Simulation summary

Within rev-vdW-DF2, Zn3LuPAs2 (P-6m2) (-1% [0001] uniaxial strain) (remark: doubtful) is found to have a hole mass (harmonic mean over directions) of 0.109 m_e.
Within HSE03, nitratine (sodium nitrate) (biaxial ε∥ = -2%, (0001) plane) is found to have a calculated band gap of 4.6 eV.
CoTiNi2Ge4 (Pm) (+3% biaxial strain in the (100) plane) was studied in PET-OMAD-S (machine-learned potential), where its volume equals 14 Å³/atom.
Within GGA-PBEsol, tin disulfide (Fd-3m) is found to have a volume of 23 Å³/atom.
anatase hafnium oxide was studied in LDA (VWN), where its mean electron mass equals 0.58 m_e.
Within r2SCAN+D4, Al3Ag2 (P-3m1) (-3% [0001] uniaxial strain) is found to have a density of states within about 0.2 eV of the Fermi level of 0.267 states/eV per atom.
Within WC, L12 PtFe3 is found to have a density of states within about 0.2 eV of the Fermi level of 1.197 states/eV per atom, a spin polarisation near the Fermi level of -28.11 % and a largest spin moment on one atom of 2.536 μB. When PtFe3 (Pm-3m) is measured, the ordered moment is 2.7 μB (for Fe).
Al7SrCsGe (P4mm) was studied in GGA-PBE, where its density equals 3.395 g/cm³, its mean distance to the nearest neighbour equals 2.839 Å, its lattice constant a equals 4.548 Å, its lattice constant c equals 11.40 Å and its mean distance from the Cs site to its 16 nearest neighbours equals 3.623 Å.
PdAgLi2 (Fm-3m) was studied in DFT-LDA (remark: without LO-TO splitting), where its top optical phonon equals 439 cm-1.
Within GGA-PBEsol, Hf2ZrTi3N6 (Cm) (+1% biaxial strain in the (001) plane) is found to have a density of states within about 0.4 eV of the Fermi level of 0.369 states/eV per atom, an energy relative to the unstrained cell of 3.272 meV/atom and a mean in-plane stress, positive in tension of 5.104 GPa.
Within GGA-PBEsol, CoAgAl2 (P4/mmm) (spins alternating (100) planes) is found to have a net moment of 0.0 μB/atom.
Within GGA-PBE, FeMn2Ge (Ama2) ([001] axis strained by -4.5%, remaining dimensions unchanged) (remark: doubtful) is found to have an energy relative to the unstrained cell of 28.28 meV/atom.
In4P3As (R-3m) (-2.4% biaxial strain in the (10-10) plane) was studied in MACE-MPA-0 (machine-learned potential), where its volume equals 21 Å³/atom.
Fe3Mn (P4/mmm) was studied in GGA-PBE, where its net moment equals 1.8 μB/atom.
GaYO3 (R-3) (R-3-type order, 43% pairs of dissimilar atoms) was studied in RPBE (remark: doubtful), where its hole mass (harmonic mean over directions) equals 3.572 m_e.
Ni2ZnGe (Fm-3m) (at 1.5 GPa) was studied in GGA-PBE, where its volume equals 12 Å³/atom.
Within PBE+D3, Al2In4N3Sb3 (Cm) is found to have a density of states within about 0.4 eV of the Fermi level of 0.200 states/eV per atom.
Within BLYP, CuTa (P-6m2) is found to have a density of states within about 0.2 eV of the Fermi level of 0.690 states/eV per atom and a mean Fermi velocity of 4.769 10⁵ m/s.
cubic scandium dodecaboride was studied in GGA-PBEsol, where its energy of formation equals -0.2 eV/atom.
SnCdO2 (P4mm) was studied in HSE06 hybrid DFT (remark: doubtful: the step to a band edge, which was taken from another method's bands, may not hold here), where its calculated smallest direct gap equals 1.634 eV.
Within SevenNet-l3i5 (machine-learned potential), SnGe2SiO8 (Pmmm) is found to have a shear modulus (Hill average) of 118.4 GPa and a Young's modulus (Hill average) of 299.3 GPa.
MgO (P4/nmm) was studied in PBE+D3(BJ), where its volume equals 15 Å³/atom. Measurements on MgO (Fm-3m) find a volume of 9.35 Å³/atom (300 K, diffraction).
Within BLYP+D3(BJ), B3 aluminum phosphide ([001] axis strained by +1.5%, remaining dimensions unchanged) is found to have an energy relative to the unstrained cell of 1.849 meV/atom and a uniaxial stress, positive in tension of 1.898 GPa.
ZrPbCa2O6 (Fm-3m) was studied in GGA-PBEsol (remark: doubtful), where its volume equals 14 Å³/atom.